First-principles data

PET-MAD-S 1.6 (machine-learned potential) predicts that Nb2GaC MAX phase (space group P63/mmc) has a volume per atom of 14.5 Å3/atom.
Experimentally, SrO (Fm-3m) has a volume of 14.99 Å³/atom (diffraction). DFT (PBEsol) predicts that strontium oxide (SrO) (space group #194) (wurtzite-type initial configuration) has a volume per atom of 19.8 Å3/atom.
DFT (LDA) gives In₃Al₂As₅ (space group #160) (pressurized to 2 GPa) a volume per atom of 24.7 Å3/atom.
PET-OMat-S (machine-learned potential) predicts that YNi₄In (space group #216) has a volume per atom of 14.5 Å3/atom.
DFT (r2SCAN) predicts that TiCuAl (space group P63/mmc) has a volume per atom of 14.5 Å3/atom.
PET-OMat-S (machine-learned potential) predicts that LaScSe₂ (space group #123) has a volume per atom of 25.2 Å3/atom.
rMS-RPBEl predicts that CaCuO2 (space group P4/mmm) has a volume per atom of 12.2 Å3/atom.
vdW-DF2 gives Sn₃Si₅GeC₃ (space group #8) ((001) biaxial strain, ε = +3%) a volume per atom of 20.9 Å3/atom.
vdW-DF-cx predicts that SrSn₂Sb₂ (space group #12) has a volume per atom of 31.8 Å3/atom.
DFT (r2SCAN) gives BaTa2F6 (space group P-31m) a volume per atom of 14.9 Å3/atom.
hybrid DFT (HSE06) predicts that Ti₂ZnIn (space group #123) has a volume per atom of 17.2 Å3/atom.
DFT (r2SCAN) predicts that InGa₄AlN₆ (space group #156) has a volume per atom of 11.9 Å3/atom.
PET-MAD-S 1.6 (machine-learned potential) gives Hf3TaC4 (space group P4/mmm) a volume per atom of 12.1 Å3/atom.
vdW-DF2 predicts that Sn₆Si₃Ge (space group #160) (+1% axial strain in the [112̄0] direction) has a volume per atom of 32.9 Å3/atom.
PET-OMAD-S (machine-learned potential) predicts that lithium magnesium nitride (LiMgN) (space group #216) has a volume per atom of 10.2 Å3/atom.
PET-OMAD-S (machine-learned potential) predicts that Cu₂TlGaSe₄ (space group #82) has a volume per atom of 23.2 Å3/atom.